Na2Pb2S3 (C2/m, no. 12); GGA-PBEsol; formation energy from the elements: -0.7 eV/atom
BaSrCa6Se8 (Imm2); GGA-PBEsol; formation energy from the elements: -2.0 eV/atom
Ba3SiCl2 (Immm, no. 71); DFT-LDA (remark: doubtful: it includes the strain energy of another functional's geometry); formation energy from the elements: -1.5 eV/atom
orthorhombic dibarium silicate (Pnma, no. 62); HSE; formation energy from the elements: -3.1 eV/atom; vs measured: formation enthalpy = -2297 kJ/mol (298 K, calorimetry)
Sc5GeS5 (C2/m, no. 12); PET-OMAD-S (machine-learned potential); formation energy from the elements: -1.8 eV/atom
arsenopyrite-type FeAsSe; GGA-PBEsol; formation energy from the elements: -0.4 eV/atom
Bi5SbS4Te5 (Cm, no. 8), two-dimensional (2D) nanosheet, 1L nanosheet; SG4 (remark: doubtful: it includes the strain energy of another functional's geometry); formation energy from the elements: -0.2 eV/atom
MgIr2Sn2 (P-3m1, no. 164); r²SCAN; formation energy from the elements: -0.3 eV/atom
HfTaSe2Te2 (P2/m, no. 10); HSE06+D3(BJ) (remark: doubtful: it includes the strain energy of another functional's geometry); formation energy from the elements: -0.9 eV/atom
Cs2MoOBr5 (I4mm, no. 107); HSE; formation energy from the elements: -1.5 eV/atom
Hf4AlC2Se (P-6m2, no. 187); vdW-DF3-opt1 (remark: doubtful: it includes the strain energy of another functional's geometry); formation energy from the elements: -1.0 eV/atom
Zr6IrCu5 (Cmmm, no. 65); PET-OMat-S (machine-learned potential); formation energy from the elements: -0.3 eV/atom